DFT results

Task: estimate the revPBE result for Ge3SiO8 (Cmmm) (on the lattice of Sn3SiO8).
Answer: theoretical bandgap energy 0.00 eV

In experiments on SnTe (Fm-3m), the longitudinal speed of sound is 3250 m/s (ultrasonic pulse echo), the transverse speed of sound is 1750 m/s (ultrasonic pulse echo) and the Debye temperature is 175 K (cubic NaCl, calorimetric, 3-D Debye fit to heat capacity, 50 K to room temperature).
Task: estimate the DFT-PBEsol result for rock-salt tin telluride.
Answer: polycrystalline longitudinal elastic wave velocity v_l 3.678 km/s, polycrystalline shear wave velocity 2.173 km/s and Debye temperature from elastic wave velocities 228.4 K

Task: estimate the DFT-r2SCAN result for Al2AsSb (P4/mmm) (on the lattice of Al2PSb).
Answer: D(E) averaged from about 0.2 eV below to about 0.2 eV above E_F 0.457 states/eV per atom and ⟨v_F⟩ 6.470 10⁵ m/s

Task: estimate the rSCAN result for Ga3Ir2La2Sb3 (Cm) (remark: doubtful: it includes the strain energy of another functional's geometry).
Answer: formation energy -0.72 eV atom⁻¹

In experiments on unstrained AlAs (zincblende, F-43m), the smallest direct gap is 3.03 eV (300 K, excitonic gap, high impurity content, photoluminescence).
Q: What does DFT-PBEsol give for wurtzite aluminum arsenide (P63mc) (with the lattice vectors of GaAs)?
A: The theoretical lowest direct band-gap energy E_dir is 1.708 eV.

Q: What does HSE06@PBE give for ordered Mg0.5Zn0.5S0.5Se0.5 (P3m1) ((0001) biaxial strain, ε = +1.5%)?
A: The theoretical bandgap energy is 2.56 eV.

Task: estimate the WC result for InGaAl2O6 (R3) (-1.2% biaxial strain in the (0001) plane).
Answer: electron effective mass 0.29 m₀

Task: estimate the DFT-PBEsol result for NbSTe (F-43m) (remark: doubtful: the average over energy may be far from the value at the Fermi level itself, and can even change the other way).
Answer: D(E) averaged from about 0.4 eV below to about 0.4 eV above E_F 0.691 states/eV per atom

When HgTe (F-43m) is measured, the electronic permittivity is 14 (reststrahlen reflectivity) and the refractive index is 3.7.
Q: What does DFT-PBEsol give for cinnabar-type mercury telluride (remark: doubtful)?
A: The average high-frequency dielectric constant is 14.71 and the n_∞ (orientational average) is 3.835.

Q: What does DFT-HSE06 give for O5SnW (I4mm)?
A: The theoretical lowest direct band-gap energy E_dir is 3.966 eV.

Q: What does rev-vdW-DF2 give for AlB2N3 (C2/m)?
A: The volume is 10.4 A^3/atom.

Task: estimate the PBE+U result for Co3MgO12Sn4 (Im-3).
Answer: volume 11.8 A^3/atom

Task: estimate the DFT-PBEsol result for ordered ZnS0.5Se0.5 (P3m1) ((0001) biaxial strain, ε = -1.2%).
Answer: frequency of the lowest Γ-point optical mode (negative values denote imaginary frequencies) 31.85 cm^-1, average high-frequency dielectric constant 6.704 and n_∞ (orientational average) 2.589

Q: What does rVV10 give for h-BN (P63/mmc) (-0.8% uniaxial strain along [1-100])?
A: The strain energy per atom is 1.533 meV atom⁻¹ and the σ (uniaxial, tension positive) is -6.641 GPa.

Task: estimate the mBJ result for ordered Cd0.8Zn0.2S0.6Se0.4 (R3m) ((0001) biaxial strain, ε = +2.4%).
Answer: electron effective mass 0.22 m₀

Q: What does DFT-r2SCAN give for ordered WSi1.5Ge0.5 (Amm2)?
A: The D(E) averaged from about 0.2 eV below to about 0.2 eV above E_F is 0.083 states/eV per atom.

Task: estimate the PET-OMAD-S+D3(BJ) (machine-learned potential) result for ordered Sc0.8Al0.1In0.1N (R-3m) (external pressure of 9 GPa).
Answer: volume 10.3 A^3/atom

Task: estimate the DFT (LDA) result for ordered Ge0.25Si0.75 (R-3m).
Answer: elastic stiffness coefficient c33 187.3 GPa, elastic stiffness coefficient c44 54.76 GPa, ν_VRH 0.230, theoretical Vickers hardness (H_v, empirical model) 9.103 GPa, polycrystalline longitudinal elastic wave velocity v_l 7.320 km/s and polycrystalline shear wave velocity 4.337 km/s

Task: estimate the DFT-PBE result for cubic tungsten trioxide ((110) biaxial strain, ε = +1.5%) (remark: without LO-TO splitting).
Answer: top zone-centre optical mode 566 cm^-1

Q: What does DFT-PBEsol give for HfRu2Y (P4/mmm) ((001) biaxial strain, ε_∥ = -3.6%, ε_⊥ = 0)?
A: The D(E) averaged from about 0.2 eV below to about 0.2 eV above E_F is 0.380 states/eV per atom and the ⟨v_F⟩ is 7.265 10⁵ m/s.

Task: estimate the DFT-PBE result for BeZnO2 (P3m1) (+0.75% biaxial strain in the (0001) plane).
Answer: volume 9.7 A^3/atom

Task: estimate the PET-OMAD-S (machine-learned potential) result for CGe3 (Pmn21).
Answer: volume 16.8 A^3/atom

Q: What does DFT (LDA) give for ordered PbSe0.25S0.25Te0.5 (P4/mmm)?
A: The frequency of the lowest Γ-point optical mode (negative values denote imaginary frequencies) is -67.29 cm^-1.

As measured, SnS2 (hexagonal, P-3m1) has a band gap of 2.3 eV.
Q: What does DFT (LDA) give for tin disulfide (I-42d)?
A: The theoretical bandgap energy is 1.41 eV.

Task: estimate the DFT-PBEsol result for Lu3O7Ta (Cmmm).
Answer: theoretical lowest direct band-gap energy E_dir 2.997 eV

Experiment gives CdAl2S4 (I-4) an optical gap of 3.94 eV (assuming a direct transition, at 85 K, from optical transmittance and reflectance, on a single crystal).
Q: What does HSE06@PBE give for thiogallate-type cadmium thioaluminate ((110) biaxial strain, ε = -1%)?
A: The theoretical lowest direct band-gap energy E_dir is 3.996 eV.

In experiments on unstrained MgO (rocksalt, Fm-3m), the band gap is 7.5 eV (approximate value).
Task: estimate the WC result for h-magnesium oxide (+0.75% uniaxial strain parallel to [0001]).
Answer: theoretical lowest direct band-gap energy E_dir 3.141 eV

Q: What does SCAN give for ordered Si1.5Ge0.5C (P3m1) (external pressure of 1.5 GPa)?
A: The D(E) averaged from about 0.4 eV below to about 0.4 eV above E_F is 0.172 states/eV per atom.

Q: What does DFT-PBE give for InScO3 (C2/m) (+3% biaxial strain in the (010) plane, other dimensions held) (remark: doubtful)?
A: The strain energy per atom is 21.80 meV atom⁻¹.

As measured, Au5Sn (R32) has a formation enthalpy of -0.0601 eV/atom (ζ′, hcp).
Task: estimate the vdW-DF2 result for Au5Sn (R32).
Answer: formation energy 0.01 eV atom⁻¹

Experimentally, unstrained ZrO2 (monoclinic, P21/c) has a smallest direct gap of 5.3 eV (electron energy loss spectroscopy).
Task: estimate the GW (G0W0@PBEsol) result for anatase-type zirconia (I41/amd) (under uniaxial strain of -2.25% in the [001] direction, other dimensions fixed).
Answer: theoretical lowest direct band-gap energy E_dir 5.961 eV

Experiment gives Si0.5Ge0.5 (diamond-type random alloy, Fd-3m) a highest zone-centre phonon of 490 cm⁻¹ (film, 300 K, Raman scattering).
Task: estimate the Tersoff (force field) result for ordered Si0.5Ge0.5 (Pmna) ((001) biaxial strain, ε_∥ = -3%, ε_⊥ = 0) (remark: without LO-TO splitting).
Answer: top zone-centre optical mode 562 cm^-1